Compound & Symmetry & System & lab value & Method & Remark & Result \\
\hline
Au & Fm-3m & (111) surface, 21.2 Å film & - & r2SCAN+D3(BJ) & - & D(E) averaged from about 0.2 eV below to about 0.2 eV above E$_{F}$ 0.278 states/eV per atom \\
TiSi & Fm-3m & (110) surface, 9.0 Å film & - & DFT (PBE) & - & D(E) averaged from about 0.2 eV below to about 0.2 eV above E$_{F}$ 0.695 states/eV per atom \\
HfTiC2 & R-3m & neutral H interstitial, 28-atom cell & - & DFT (PBE) & - & D(E) averaged from about 0.4 eV below to about 0.4 eV above E$_{F}$ 0.162 states/eV per atom \\
B2 YRh & Pm-3m & - & a = 3.407 Å (experimental lattice constant quoted from Seipler et al.) & DFT (r2SCAN) & - & unit cell dimension a 3.415 Å \\
Ga$_{2}$PAs & C2 & neutral P vacancy defect (site 1 of 3), 36-atom cell, from the pure elements & - & PET-OMat-S (machine-learned potential) & - & formation enthalpy 3.12 eV \\
rutile GeO$_{2}$(001) surface & - & 7.3 Å film & - & DFT (LDA) & doubtful: it includes the strain energy of another functional's geometry & specific surface energy 2.66 J/m2 \\
β-Co & - & neutral N interstitial defect, 27-atom cell & - & DFT (PBEsol) & doubtful & M$_{tot}$ per cell 40.12 μ_B \\
Mg$_{2}$TeSe & P$\bar{4}$m2 & substitutional Br impurity at the Te site, 1 in 8 & - & hybrid DFT (HSE06) & doubtful: the cells may be in different spin or electronic states, so their differences needn't come from the stated change & computed largest gap near E$_{F}$ 2.142 eV \\
Zr$_{3}$C$_{2}$N(10$\bar{1}$0) surface & P$\bar{3}$1m & 9.7 Å film & - & MACE-MPA-0 (machine-learned potential) & - & specific surface energy 2.62 J/m2 \\
TiGeSi & Fdd2 & (010) surface, 10.8 Å film & - & DFT (PBEsol) & - & avg. NN distance r$_{NN}$ 2.569 Å; film thickness measured between the outermost atomic centers 8.869 Å; minimum nearest-neighbour distance 2.538 Å \\
W$_{3}$Mo(0001) surface & R$\bar{3}$m & 5.5 Å film & - & DFT (PBE) & - & specific surface energy 3.45 J/m2 \\
PtPdSi$_{2}$(010) surface & Pmc2$_{1}$ & 18.2 Å film & - & DFT (PBEsol) & - & D(E) averaged from about 0.2 eV below to about 0.2 eV above E$_{F}$ 0.416 states/eV per atom \\
ScRh3B & Pm-3m & - & - & DFT (PBEsol) & - & D(E) averaged from about 0.4 eV below to about 0.4 eV above E$_{F}$ 0.526 states/eV per atom \\
Ba$_{2}$PCl(11$\bar{2}$0) surface & R$\bar{3}$m & 4.6 Å film & - & DFT (PBEsol) & - & specific surface energy 0.51 J/m2 \\
h-GaTe & - & 2D sheet, 1 layer & - & SevenNet-l3i5 (machine-learned potential) & doubtful: it includes the strain energy of another functional's geometry & formation energy per atom -0.37 eV/atom \\
Ti$_{2}$TaNbRu$_{8}$Al$_{4}$ & I4/mmm & - & - & DFT (PBEsol) & doubtful: it includes the strain energy of another functional's geometry & formation energy per atom -0.70 eV/atom \\
Sr$_{2}$HfO$_{4}$(010) surface & Pbam & 15.5 Å film & - & PBE0@PBE & - & computed E$_{gap}$ 4.99 eV \\
HfZrSn$_{2}$S$_{8}$ & Pm & 2D sheet, 2 layers & - & PBE+D3(BJ) & - & avg. NN distance r$_{NN}$ 2.542 Å; thickness t measured between outermost atomic centres 8.910 Å; average spacing between neighboring layers 5.830 Å \\
Ga$_{4}$Te$_{2}$SeS & P3m1 & substitutional Si impurity at the Ga site (site 1 of 4), 1 in 16 & - & DFT (r2SCAN) & doubtful: it includes the strain energy of another functional's geometry & substitution energy 1.64 eV \\
Li$_{2}$AgGe(10$\bar{1}$1) surface & R$\bar{3}$m & 7.7 Å film & - & DFT (PBE) & - & specific surface energy 0.87 J/m2 \\
Ge$_{5}$C$_{7}$ & Cm & - & - & PET-MAD-S 1.6 (machine-learned potential) & - & atomic volume 12.4 Å^3/atom \\
karelianite (V$_{2}$O$_{3}$) & - & (0001) facet, 4.7 Å film & - & DFT (PBEsol) & - & specific surface energy 1.89 J/m2 \\
Ta3Nb3S4O4 & Pm & - & - & DFT (PBE) & - & D(E) averaged from about 0.4 eV below to about 0.4 eV above E$_{F}$ 0.396 states/eV per atom \\
Sc$_{2}$InGaO$_{6}$ & P$\bar{3}$m1 & - & - & hybrid DFT (HSE06) & - & computed largest gap near E$_{F}$ 3.767 eV; computed energy gap between occupied and unoccupied states 3.767 eV \\
Sc$_{2}$InN$_{3}$ & P$\bar{3}$m1 & under +3% of biaxial strain in the (0001) plane ({111} on the underlying cubic axes) & - & DFT (r2SCAN) & - & computed largest gap near E$_{F}$ 1.479 eV; computed energy gap between occupied and unoccupied states 1.479 eV \\
Cs2NaAlCl6 & #225 & neutral point defect H_{i}, 30-atom simulation cell & - & DFT (PBEsol) & - & maximum displacement of a host atom from its unrelaxed position 0.705 Å \\
Ru$_{6}$Ga$_{5}$Al & Pmmm & substitutional Cu impurity at the Ru site (next to 8 Ga), 16.7% Cu & - & revPBE & doubtful & D(E) averaged from about 0.4 eV below to about 0.4 eV above E$_{F}$ 0.503 states/eV per atom \\
δ-AuSn & P63/mmc & - & volume 22.35 Å³/atom (diffraction) & DFT (PBE) & - & atomic volume 24.1 Å^3/atom \\
Mg$_{2}$Zn$_{3}$O$_{5}$ & I$\bar{4}$m2 & - & - & DFT (PBEsol) & - & VRH shear modulus G 42.10 GPa; E$_{Hill}$ 114.4 GPa; C$_{11}$ 214.6 GPa; C$_{12}$ 72.25 GPa \\
TiMoN & I4$_{1}$md & substitutional Bi impurity at the Mo site, 25% Bi & - & DFT (PBEsol) & - & D(E) averaged from about 0.4 eV below to about 0.4 eV above E$_{F}$ 0.672 states/eV per atom \\
AlSc$_{4}$N$_{5}$(100) surface & I4/m & 3.5 Å film & - & DFT (PBEsol) & - & E$_{vac}$ − E$_{VBM}$ 3.89 eV \\
WMoTe$_{4}$ & P$\bar{6}$m2 & neutral Te vacancy defect (next to 3 W), 24-atom cell & - & rev-vdW-DF2 & - & mean radial displacement of the defect's first coordination shell (positive outward) -0.197 Å; maximum displacement of a host atom from its unrelaxed position 0.244 Å \\